According to GGA-PBE, willemite-II Si$_{3}$N$_{4}$ [I$\bar{4}$3d] (at 15 GPa) has a lattice constant a of 6.372 Å, a density of 3.601 g/cm³, a mean distance to the nearest neighbour of 1.726 Å, a shortest distance from N to its first shell of neighbours of 1.726 Å, a longest distance from N to its first shell of neighbours of 1.726 Å and a change in volume of -5.259 %. Experiment gives Si3N4 (β, P63/m) at ambient pressure a density of 3.187 g/cm³ (calculated from lattice constants).
At the DFT-LDA level, rock-salt AgF shows a lattice constant a of 4.788 Å, a density of 7.677 g/cm³, a mean distance to the nearest neighbour of 2.394 Å, a shortest distance from F to its first shell of neighbours of 2.394 Å and a longest distance from F to its first shell of neighbours of 2.394 Å. In experiments on it, a = 4.93 Å (NaCl type) and the density is 7.076 g/cm³ (rock salt (B1)).
At the GGA-PBE level, CrNbC$_{2}$ [R$\bar{3}$m] shows a lattice constant a of 3.102 Å, a lattice constant c of 14.46 Å, a density of 6.982 g/cm³ and a mean distance to the nearest neighbour of 2.135 Å.
According to GGA-PBE, Sr$_{2}$ScBiO$_{6}$ [P4/mmm] has a lattice constant a of 4.189 Å, a lattice constant c of 8.356 Å, a density of 5.948 g/cm³ and a mean distance to the nearest neighbour of 2.220 Å.
At the GGA-PBE level, Mg$_{5}$Cd$_{2}$O$_{7}$ [I4/mmm] (+3% biaxial strain in the (001) plane) shows a lattice constant a of 3.252 Å, a lattice constant c of 30.28 Å, a density of 4.753 g/cm³, a mean distance to the nearest neighbour of 2.100 Å, a shortest distance from Cd to its first shell of neighbours of 2.288 Å and a longest distance from Cd to its first shell of neighbours of 2.300 Å.
At the GGA-PBEsol level, ScAl$_{4}$BN$_{6}$ [P3m1] (at 1.5 GPa) shows a lattice constant a of 3.085 Å, a lattice constant c of 14.95 Å, a density of 3.338 g/cm³, a mean distance to the nearest neighbour of 1.820 Å, a shortest distance from B to its first shell of neighbours of 1.475 Å and a longest distance from B to its first shell of neighbours of 1.475 Å.
According to GGA-PBEsol, ordered Hg$_{0.875}$Zn$_{0.125}$Se$_{0.375}$Te$_{0.625}$ [R3m] (+1.5% biaxial strain in the (0001) plane) has a lattice constant a of 4.540 Å, a lattice constant c of 86.59 Å, a density of 7.556 g/cm³, a mean distance to the nearest neighbour of 2.714 Å, a shortest distance from Zn to its first shell of neighbours of 2.634 Å and a longest distance from Zn to its first shell of neighbours of 2.721 Å.
At the GGA-PBEsol level, CsPbI$_{2}$Br [P4/mmm] shows a lattice constant a of 6.277 Å, a lattice constant c of 5.835 Å, a density of 4.867 g/cm³, a mean distance to the nearest neighbour of 3.279 Å, a shortest distance from Pb to its first shell of neighbours of 2.917 Å and a longest distance from Pb to its first shell of neighbours of 3.139 Å.
At the r²SCAN level, Na$_{2}$GeO$_{3}$ [Cmc2$_{1}$] (at 10 GPa) shows a lattice constant a of 10.64 Å, a lattice constant b of 5.946 Å, a lattice constant c of 4.586 Å, a density of 3.814 g/cm³, a mean distance to the nearest neighbour of 1.875 Å and a shortest distance from Ge to its first shell of neighbours of 1.706 Å. As measured, Na2GeO3 (Cmc21) has a = 10.85, b = 6.21, c = 4.91 Å (diffraction, on the paper's own axes). As measured, Na2GeO3 (Cmc21) at ambient pressure has a density of 3.31 g/cm³ (295 K).
According to GGA-PBE, SrSnO3 [Imma] has a lattice constant a of 5.792 Å, a lattice constant b of 8.160 Å, a lattice constant c of 5.837 Å, a density of 6.123 g/cm³, a mean distance to the nearest neighbour of 2.173 Å and a shortest distance from O to its first shell of neighbours of 2.088 Å. In experiments on SrSnO3 (perovskite, Pnma), the density is 6.434 g/cm³ (from unit-cell volume).
According to GGA-PBEsol, bcc Fe [Im-3m] (+1.5% biaxial strain in the (111) plane) has a lattice constant a of 2.804 Å, a density of 8.412 g/cm³, a mean distance to the nearest neighbour of 2.390 Å, a shortest distance from Fe to its first shell of neighbours of 2.390 Å, a longest distance from Fe to its first shell of neighbours of 2.441 Å and a strain normal to the (111) plane of -0.885 %. In experiments on unstrained Fe (Im-3m), a = 2.87 Å (298 K) and the density is 7800 kg/m³ (purified).
According to GGA-PBE, ordered Sc$_{0.5}$Ga$_{0.25}$Al$_{0.25}$N [R3m] (at 6 GPa) has a lattice constant a of 3.061 Å, a lattice constant c of 29.75 Å, a density of 5.007 g/cm³, a mean distance to the nearest neighbour of 2.140 Å, a shortest distance from Al to its first shell of neighbours of 2.093 Å and a longest distance from Al to its first shell of neighbours of 2.094 Å.
According to GGA-PBEsol, a sheet of GeSb2Te4 has a lattice constant a of 4.183 Å, a mean distance to the nearest neighbour of 2.945 Å and a height between the outermost atoms of 10.92 Å.
According to rev-vdW-DF2, Si6C5Ge [P3m1] (at 3 GPa) has a lattice constant a of 3.043 Å, a lattice constant c of 17.91 Å, a density of 3.481 g/cm³, a mean distance to the nearest neighbour of 1.924 Å, a shortest distance from C to its first shell of neighbours of 1.868 Å and a longest distance from C to its first shell of neighbours of 1.901 Å.
At the GGA-PBEsol level, aluminum indium gallium arsenide (AlInGa₄As₆) [Cm] (under biaxial strain of +2.4% in the (001) plane) shows a lattice constant a of 7.189 Å, a lattice constant b of 12.45 Å, a lattice constant c of 6.967 Å, a density of 4.937 g/cm³, a mean distance to the nearest neighbour of 2.477 Å and a shortest distance from Al to its first shell of neighbours of 2.453 Å.
According to PBE+U, V8Co2O15F5 [Amm2] has a lattice constant a of 15.07 Å, a lattice constant b of 6.383 Å and a lattice constant c of 6.774 Å.
According to GGA-PBE, WFeCo$_{2}$P$_{2}$ [Pmc2$_{1}$] (-3% biaxial strain in the (001) plane) has a lattice constant a of 3.490 Å, a lattice constant b of 6.463 Å, a lattice constant c of 6.030 Å, a density of 10.24 g/cm³, a mean distance to the nearest neighbour of 2.215 Å and a shortest distance from Co to its first shell of neighbours of 2.115 Å.
According to r²SCAN, CdSnO$_{3}$ [Pnma] (+1.5% uniaxial strain along [010]) has a lattice constant a of 5.593 Å, a lattice constant b of 8.040 Å, a lattice constant c of 5.469 Å, a density of 7.538 g/cm³, a mean distance to the nearest neighbour of 2.109 Å and a shortest distance from Cd to its first shell of neighbours of 2.263 Å. Experimentally, CdSnO3 (perovskite, Pnma) has a = 7.8 Å (monoclinic pseudocubic cell, 8 formula units, on the paper's own axes). Experimentally, unstrained CdSnO3 (perovskite type, Pnma) has a density of 7.615 g/cm³ (X-ray cell volume).
At the GGA-PBEsol level, Ru$_{3}$Ni$_{5}$Ge$_{2}$Si$_{2}$ [P3m1] shows a lattice constant a of 3.996 Å, a lattice constant c of 10.32 Å, a density of 9.285 g/cm³, a mean distance to the nearest neighbour of 2.398 Å, a shortest distance from Ru to its first shell of neighbours of 2.397 Å and a longest distance from Ru to its first shell of neighbours of 2.888 Å.
At the rev-vdW-DF2 level, MoO$_{3}$ [Cmcm] (-0.8% biaxial strain in the (010) plane) shows a lattice constant a of 3.738 Å, a lattice constant b of 14.59 Å, a lattice constant c of 3.717 Å, a density of 4.716 g/cm³, a mean distance to the nearest neighbour of 1.797 Å and a shortest distance from Mo to its first shell of neighbours of 1.679 Å. In experiments on unstrained MoO3 (orthorhombic, Pnma), the density is 4.71 g/cm³.
According to GGA-PBE, ZnCd3O4 [P-43m] (+1% biaxial strain in the (111) plane) has a lattice constant a of 5.027 Å, a density of 6.102 g/cm³, a mean distance to the nearest neighbour of 2.099 Å, a shortest distance from Zn to its first shell of neighbours of 2.018 Å, a longest distance from Zn to its first shell of neighbours of 2.022 Å and a strain normal to the (111) plane of -1.016 %.
At the GGA-PBEsol level, ordered PbZr$_{0.5}$Ti$_{0.5}$O$_{3}$ [P4mm] (+2.4% biaxial strain in the (110) plane) shows a lattice constant a of 4.010 Å, a lattice constant c of 8.629 Å, a density of 7.780 g/cm³, a mean distance to the nearest neighbour of 2.066 Å, a shortest distance from Zr to its first shell of neighbours of 1.958 Å and a longest distance from Zr to its first shell of neighbours of 2.068 Å.
At the GGA-PBE level, ordered CsBr$_{0.5}$I$_{0.5}$ [P4/mmm] shows a lattice constant a of 4.531 Å, a lattice constant c of 9.080 Å, a density of 4.210 g/cm³ and a mean distance to the nearest neighbour of 3.896 Å.
At the DFT-LDA level, ordered YSc$_{1.5}$Al$_{0.5}$N$_{3}$ [P3m1] (+0.5% biaxial strain in the (0001) plane) shows a lattice constant a of 3.211 Å, a lattice constant c of 15.53 Å, a density of 5.076 g/cm³, a mean distance to the nearest neighbour of 2.244 Å, a shortest distance from N to its first shell of neighbours of 2.150 Å and a longest distance from N to its first shell of neighbours of 2.351 Å.